Compound & Space group & Case & Method & Remark & Result & lab value \\
\hline
Al$_6$CuSi$_2$ & P-62m, No. 189 & - & rVV10 & - & formation energy 0.06 eV/atom & - \\
magnesium germanium arsenide & I-42d, No. 122 & at 2 GPa & r2SCAN & - & lowest optical phonon at the zone centre (negative if imaginary) 72.33 cm⁻¹ & - \\
Cd$_4$Mg$_2$S$_3$Se$_3$ & P3m1, No. 156 & - & r²SCAN+D3(BJ)-ATM & - & hole mass (harmonic mean over directions) 0.501 m_e & - \\
zircon scandium vanadate & - & - & DD-r²SCANH & - & calculated smallest direct gap 4.898 eV & optical gap 3.49 eV (77 K, lowest band of the luminescence excitation spectrum) \\
As$_2$BaP & C2/m, No. 12 & - & HLE17 & - & electron effective mass 0.50 m_e & - \\
CdNaSb & P6$_3$/mmc, No. 194 & - & MGGAC & - & calculated band gap 1.15 eV & - \\
15R-SiC & R3m & +1.6% uniaxial strain along [11-20], other dimensions held & Tersoff (force field) & - & energy relative to the unstrained cell 3.940 meV/atom; uniaxial stress, positive in tension 7.559 GPa & - \\
As$_2$PSc$_6$Se$_3$ & C2/m, No. 12 & - & SCAN & - & density of states within about 0.4 eV of the Fermi level 0.400 states/eV per atom & - \\
HfNiZn2 & F-43m & - & HSE06 & without LO-TO splitting & highest zone-center phonon 206 cm-1 & - \\
monoclinic nitrogen dioxide & - & at 4 GPa & PBEsol+D3 & - & lowest optical phonon at the zone centre (negative if imaginary) 63.82 cm⁻¹ & - \\
Sn2CSi & C2 & - & PBEsol & - & lowest optical phonon at the zone centre (negative if imaginary) 27.61 cm⁻¹ & - \\
TiOs2Pb & Fm-3m & - & PBEsol & - & lowest optical phonon at the zone centre (negative if imaginary) 156.8 cm⁻¹ & - \\